Crystal & Space group & Case & Theory & Remark & Result & experiment \\
\hline
ThCr2Si2-type KNi2Se2 & - & - & PBE & - & volume 20.5 Å³/atom & volume = 20.49 Å³/atom (diffraction) \\
rhombohedral Pt2Te3 & R-3m, #166 & - & r2SCAN+D4 & - & magnetic moment 0.00 μB/atom & - \\
ZnBr6 & I41/a & - & PBE & - & magnetic moment 0.00 μB/atom & - \\
PtTe & R-3m & - & rev-vdW-DF2 & - & magnetic moment 0.00 μB/atom & - \\
trigonal CsPb2CoO6 & P-31m, #162 & - & HSE06 & - & calculated least direct gap 2.90 eV & - \\
orthorhombic ZrTi2O2 & Cmmm, #65 & - & r²SCAN & - & magnetic moment 0.00 μB/atom & - \\
orthorhombic CaEr6Ir2Po2 & Imm2, #44 & compare: mixture & RPBE & 4f moments left out & largest moment on an atom in RPBE 0.08 μB & - \\
rhombohedral CsTaI6 & R-3, #148 & - & HSE06 with spin-orbit coupling & - & band gap with spin-orbit coupling in HSE06 1.24 eV; spin splitting at the valence edge in HSE06 0.000 meV; linear coefficient of the valence edge's spin splitting in HSE06 0.00 eV Å; share of Rashba's pattern in the valence edge's spins in HSE06 0.0 %; spin splitting at the conduction edge in HSE06 0.000 meV; linear coefficient of the conduction edge's spin splitting in HSE06 0.00 eV Å & - \\
monoclinic Rb4RaAs2 & P2_1/m, #11 & - & r2SCAN+rVV10 & - & formation energy -0.63 eV/atom & - \\
tetragonal YCo2B2C & I4/mmm, #139 & - & r²SCAN & - & largest atomic moment 1.02 μB; magnetisation 0.00 T; size of the spin polarisation at Fermi level 0.0 %; lead of parallel spins over the best other order -37 meV per magnetic atom & - \\
trigonal BeSb2 & P-3m1, #164 & - & r²SCAN & - & volume 26.1 Å³/atom & - \\
tetragonal SrN2 (strontium pernitride) & I4/mmm, #139 & - & HSE06 & - & largest atomic moment 0.29 μB; magnetisation 0.00 T & - \\
orthorhombic Cs2La3YCl14 & Cmcm, #63 & - & r2SCAN+rVV10 & - & volume 29.2 Å³/atom & - \\
orthorhombic NpSc2Hf2Pt5 & Cmcm, #63 & - & r²SCAN & - & largest atomic moment 3.42 μB; magnetisation 0.00 T; size of the spin polarisation at Fermi level 0.0 %; lead of parallel spins over the best other order -28.3 meV per magnetic atom & - \\
tetragonal Li5AuBi2 & I-42d, #122 & - & r2SCAN+rVV10 & - & bulk modulus 35 GPa & - \\
trigonal CdGa2S4 (cadmium gallium sulfide) & P-3m1, #164 & - & r²SCAN & - & volume 22.2 Å³/atom & CdGa2S4 (I-4): volume = 22.37 Å³/atom (diffraction) \\
Mn3F8 & C2 & - & r2SCAN+U & - & magnetic moment 1.18 μB/atom & - \\
trigonal HfZr2Se4S2 & P-3m1, #164 & - & r2SCAN+rVV10 & - & formation energy -1.64 eV/atom & - \\
Y2MgFeO6 & P21/c & - & r2SCAN+U & - & formation energy -3.02 eV/atom & - \\
(CH3OF)(HCl) & P21 & - & r2SCAN+D4 & - & volume 11.3 Å³/atom & - \\
Eu2Ni3Si5 & Ibam & - & PBE & - & density 6.55 g/cm³; energy above competing phases -24 meV/atom; cohesive energy 4.78 eV/atom; states at Fermi level 0.68 per eV per atom & - \\
perovskite NaWO3 & - & temperature: 1200 & PET-MAD corrected by r2SCAN & - & mean linear thermal expansion from 300 K to 1200 K in dynamics under a potential corrected by DFT 9.0 10⁻⁶/K; largest less least expansion among the cell's axes, from 300 K to 1200 K, in dynamics under a potential corrected by DFT 0.0 10⁻⁶/K; size of the mean linear thermal expansion from 300 to 1200 K 9.0 10⁻⁶/K & - \\
hexagonal LiI (lithium iodide) & P6_3/mmc, #194 & - & r²SCAN & - & magnetic moment 0.00 μB/atom & - \\
monoclinic FeGaAl11 & Cm, #8 & - & PBE & - & volume 16.0 Å³/atom & - \\